Calculated properties

Co3S4 (Fd-3m)
functional: rVV10
spin moment of Co: 0.86 μB

CdI2-type cobalt bromide
functional: B3LYP
remark: it relaxed far from the starting structure
spin moment of Co: 2.65 μB
observed: ordered moment 2.8 μB (for Co, by neutron diffraction)

CdCl2-type cobalt(II) chloride
functional: DFT (PBEsol)
spin moment of Co: 2.38 μB
observed: ordered moment 3.15 μB (for Co, 4.2 K)

Co3O4 (Fd-3m)
functional: rev-vdW-DF2
spin moment of Co: 2.09 μB
observed: ordered moment 3.02 μB (normal spinel, for Co)

Sn2Co3S2 (R-3m)
functional: revPBE
spin moment of Co: 0.37 μB
observed: ordered moment 0.33 μB (rhombohedral shandite, single crystal, for Co, 10 K, SQUID hysteresis loop)

Sr2Co2O5 (Ima2)
functional: PBE+D3
spin moment of Co: 2.44 μB
spin moment of O: 0.34 μB
observed: ordered moment 3.12 μB (for Co, give or take 0.13, the larger of two, on the octahedral site, at 10 K, by neutron diffraction, on a powder)

FeCo2Si (Fm-3m)
functional: r2SCAN+rVV10
spin moment of Co: 1.53 μB
spin moment of Fe: 3.10 μB
observed: ordered moment 1.2 μB (L2_1 full Heusler, for Co, 300 K, XMCD at L2), ordered moment 2.6 μB (L2_1 full Heusler, for Fe, 300 K, XMCD at L2)

cubic perovskite rubidium cobalt fluoride
functional: PBE+D3
spin moment of Co: 2.50 μB
observed: RbCoF3 (phase not stated): ordered moment 3 μB (for Co, 4.2 K)

α-dicobalt silicide
functional: r2SCAN meta-GGA
spin moment of Co: 1.08 μB